How well do first-principles methods describe anyuiite (AuPb2)?

Superconducting temperature. Calculations give 1 K with anisotropic Eliashberg theory in PBEsol and 1 K with isotropic Eliashberg theory in PBEsol. In the lab it is 3.15 K.

Lattice constant a. Calculations give 7.403 Å with DFT (r2SCAN), 7.354 Å with DFT-PBEsol and 7.246 Å with DFT (LDA). Measurements give 7.325 Å (CuAl2 type) and 7.31 Å (Fe2B type).

Lattice constant c. Calculations give 5.746 Å with DFT (r2SCAN) and 5.614 Å with DFT (LDA). In the lab it is 5.64 Å (CuAl2 type (C16)).